orthorhombic Ni3B2 (Immm), [001] axis strained uniaxially by -1% by r²SCAN → atomic volume 8.4 Å³/atom
Pt2TiTeSe5 (Cm) by GGA-PBEsol → polycrystalline shear modulus in the Voigt-Reuss-Hill approximation 21.38 GPa, Hill-averaged Young's modulus 54.78 GPa, Poisson's ratio (Voigt–Reuss–Hill average) 0.281, polycrystalline longitudinal sound velocity 2.905 km/s, S-wave velocity of the polycrystalline material 1.603 km/s, elastic Debye temperature θD 191.9 K
Ca4TeSF4 (Cmmm), +2.4% uniaxial strain along [010] by GGA-PBEsol → photon energy at which the absorption coefficient reaches 10 μm⁻¹ 3.087 eV, reflectance at 589 nm 16.94 %, refractive index n (λ = 589 nm) 2.399, extinction coefficient k at 589 nm 0.000, refractive index n (λ = 193 nm) 1.474, extinction coefficient k at 193 nm 1.568
Sr2CuPd3P4 (P-4m2), +3% biaxial strain in the (001) plane by DFT-LDA → computed E_gap 0.00 eV
monoclinic naphthalene (P21/c) by rVV10 → atomic volume 9.2 Å³/atom; vs measured: volume = 9.50 Å³/atom (80 K, diffraction)
orthorhombic TaVAl6 (Cmmm) by r²SCAN → atomic volume 15.1 Å³/atom
orthorhombic SrCaIrPtSn4 (Amm2), ε_biax = +0.5% in the (001) plane by PET-OMat-S (machine-learned potential) → strain energy Es 0.446 meV/atom, mean in-plane stress (negative in compression) 0.597 GPa
monoclinic dimercury sulfate (P2/c), [010] axis strained uniaxially by -0.8% by rev-vdW-DF2 → strain energy Es 0.151 meV/atom, σ_uniaxial (tensile > 0) -0.175 GPa
tetragonal MgNiC2 (P4/nmm) by HSE → bulk modulus K 149 GPa
hexagonal Y3Ni2AgAl3 (P-62m) by SevenNet-0 (machine-learned potential) → elastic modulus C44 27.83 GPa, Poisson's ratio (Voigt–Reuss–Hill average) 0.395, polycrystalline longitudinal sound velocity 4.398 km/s, S-wave velocity of the polycrystalline material 1.829 km/s, elastic Debye temperature θD 229.9 K
tetragonal Zr4AuCu (I422) by HSE → DOS near EF (about ±0.2 eV) 0.924 states/eV per atom
tetragonal CrRh4RuAl2 (P4/mmm) by BEEF-vdW → magnetic moment 0.32 Bohr magnetons per atom